Simulation summary

Task: estimate the GGA-PBE result for LaAlO3 in I4/mcm (+3% uniaxial strain along [001], other dimensions held).
Answer: mean distance to the nearest neighbour 2.062 Å, shortest distance from Al to its first shell of neighbours 1.926 Å and longest distance from Al to its first shell of neighbours 1.975 Å

In the lab, SnS2 (P-3m1) shows a formation enthalpy of -0.5307 eV/atom (298 K).
Q: What does PBE+D3(BJ) give for SnS2 in I4/m?
A: The formation energy is -0.41 eV per atom.

Task: estimate the GGA-PBE result for CuZnAlBi2 in Pmmm.
Answer: formation energy 0.29 eV per atom

Q: What does LDA give for layered Li2MnO3 in C2/m (+3% biaxial strain in the (001) plane) (remark: doubtful)?
A: The mean electron effective mass is 4.14 electron masses.

Q: What does SevenNet-l3i5 (machine-learned potential) give for rock-salt CeC?
A: The volume is 17.5 Å³ per atom.

Task: estimate the r²SCAN result for TiRu3O8 in C2/m (-1% uniaxial strain along [001]).
Answer: volume 10.5 Å³ per atom

Task: estimate the r2SCAN+rVV10 result for Sr2TiNbO6 in I4/m (-1.5% biaxial strain in the (001) plane).
Answer: density of states within about 0.2 eV of the Fermi level 0.215 states/eV per atom

Q: What does GGA-PBEsol give for Co4GeSi3 in P21?
A: The density of states within about 0.4 eV of the Fermi level is 0.617 states/eV per atom.

Task: estimate the HSE06@PBE result for GeSSe in I212121.
Answer: calculated smallest direct gap 2.850 eV

Task: estimate the GGA-PBEsol result for CaMg2Bi2 in P-3m1 (+1% biaxial strain in the (0001) plane, other dimensions held).
Answer: mean electron effective mass 0.03 electron masses

Q: What does WC give for B32 LiAl?
A: The volume is 16.0 Å³ per atom.

Q: What does r²SCAN give for a two-dimensional crystal of SnPtS2Se2 (+2% uniaxial strain in its plane, at right angles to a shortest lattice vector)?
A: The transverse strain in the plane is -0.388 %.

Task: estimate the GGA-PBEsol result for Pr2CoTiO6 in Fm-3m.
Answer: net magnetic moment 0.50 μB per atom

Q: What does LDA give for SrNbO3 in Pm-3m (on the lattice of SrTiO3) (remark: doubtful; without LO-TO splitting)?
A: The highest zone-center phonon frequency is 810 cm⁻¹.

Q: What does LDA give for GeSi3 in R3m (+1% biaxial strain in the (0001) plane)?
A: The volume is 20.4 Å³ per atom.

Task: estimate the HSE06 result for SiGe in P3m1.
Answer: calculated smallest direct gap 1.405 eV

Task: estimate the GGA-PBE result for In2GaAlO6 in P-6m2 (+1% biaxial strain in the (0001) plane) (remark: without LO-TO splitting).
Answer: highest zone-center phonon frequency 699 cm⁻¹

Q: What does GFN1-xTB (tight binding) give for In7P5As2 in C2 (C2 order with 52% unlike pairs)?
A: The volume is 27.0 Å³ per atom.

Task: estimate the LDA (VWN) result for collapsed tetragonal CaFe2As2 in I4/mmm (-2.4% biaxial strain in the (110) plane, other dimensions held).
Answer: density of states within about 0.2 eV of the Fermi level 0.491 states/eV per atom

Q: What does r2SCAN+rVV10 give for TlBiSe2 in R-3m (+1% biaxial strain in the (0001) plane)?
A: The energy relative to the unstrained cell is 1.175 meV/atom and the mean in-plane stress, positive in tension is 0.658 GPa.

Task: estimate the r²SCAN result for Sc4AlInN6 in Pm.
Answer: volume 11.1 Å³ per atom

Q: What does PBE+U give for Fe3V2O8 in Cmce?
A: The lattice constant a is 6.215 Å, the lattice constant b is 11.96 Å and the lattice constant c is 8.427 Å.

Q: What does PW91 give for a sheet of Sb2Se3?
A: The electron affinity is 5.03 eV.

Task: estimate the MACE-MPA-0+D3(BJ) (machine-learned potential) result for In2Ga2SSe3 in P3m1 (remark: without LO-TO splitting).
Answer: highest zone-center phonon frequency 292 cm⁻¹

Task: estimate the LDA result for orthorhombic GeS.
Answer: lowest optical phonon at the zone centre (negative if imaginary) 49.48 cm⁻¹

Q: What does GGA-PBEsol give for Ni2GaSb in Pmn21?
A: The density of states within about 0.2 eV of the Fermi level is 0.315 states/eV per atom.

Q: What does revTPSS give for IrRhAl2 in P4/mmm (+2% biaxial strain in the (001) plane, other dimensions held)?
A: The density of states within about 0.2 eV of the Fermi level is 0.295 states/eV per atom, the mean Fermi velocity is 4.274 10⁵ m/s, the energy relative to the unstrained cell is 16.55 meV/atom and the mean in-plane stress, positive in tension is 9.574 GPa.

Experimentally, unstrained SiO2 (P3221) has a volume of 13.03 Å³/atom (diffraction).
Task: estimate the optB88-vdW result for SiO2 in Pccn (+1% biaxial strain in the (100) plane).
Answer: volume 13.9 Å³ per atom

Task: estimate the WC result for Sr2TiSnO6 in P4/mmm.
Answer: calculated band gap 2.91 eV

Q: What does LDA give for Ge2ZrTiO6 in I4mm?
A: The density is 4.991 g/cm³, the mean distance to the nearest neighbour is 1.941 Å, the lattice constant a is 5.382 Å, the lattice constant c is 8.739 Å and the mean distance from the Ge site to its 8 nearest neighbours is 2.517 Å.

Task: estimate the PET-OMat-S (machine-learned potential) result for PbSi2C2Sn in P3m1.
Answer: formation energy 0.08 eV per atom

Q: What does LDA give for Bi8Se3P in P3m1?
A: The calculated band gap is 0.00 eV.